According to DFT (LDA), the NiPt (11-20) surface (space group R-3m) (8.0 Å thick) has a workfunction of 5.0 eV.

At the DFT (r2SCAN) level, AgAu2Pd (space group P-6m2) shows a N(E) within ~0.2 eV of E_F of 0.373 states/eV per atom and a Fermi velocity averaged over the Fermi surface of 8.445 10⁵ m/s.

At the AM05 level, the (010) surface of GaAl2As2P (space group Cm) (4.0 Å film) shows a calculated smallest valence-to-conduction band gap at the same k-point of 1.980 eV.

At the DFT-PBEsol level, the rutile O2Sn (100) surface (space group P42/mnm) (4.8 Å thick) shows a valence band maximum below the vacuum level of 8.1 eV. In the lab, O2Sn (rutile, P42/mnm) shows an ionisation energy of 8.5 eV.

At the DFT-PBEsol level, Sb_As in B3 AlAs (1-in-16 replacement) shows a calculated maximum bandgap in the neighbourhood of the Fermi energy of 1.214 eV and a calculated HOMO-LUMO energy gap ΔE_HL of 1.214 eV. Experimentally, undoped AlAs (F-43m) has a band gap of 2.2 eV (298 K).

At the DFT-PBEsol level, the B6La (110) surface (space group Pm-3m) (5.8 Å thick) shows an E_surf of 3.1 J m⁻².

According to DFT-PBEsol, a neutral Al interstitial in GaAlN2 (space group P3m1) (36-atom cell, from the pure elements) has an E_f of 7.3 eV.

At the PET-OMat-S+D3(BJ) (machine-learned potential) level, As_Te in BiSbSe2Te (space group R3m) (1-in-7 replacement) shows a substitution energy E_sub of 0.5 eV.

According to SevenNet-0 (machine-learned potential), the (11-20) surface of TiAs (space group P63/mmc) (3.7 Å film) has an E_surf of 0.9 J m⁻².

At the PET-OMAD-S+D3(BJ) (machine-learned potential) level, Sb_Sn in S4SnTi (space group Imma) (1-in-6 replacement) shows a substitution energy E_sub of 0.5 eV.

At the DFT (r2SCAN) level, Ag2O4SiZn (space group Pc) shows an enthalpy of formation of -1.6 eV/atom.

According to HSE06@PBE, a sheet of Sb4SSe2Te3 (remark: doubtful) has a valence band maximum below the vacuum level of 5.0 eV.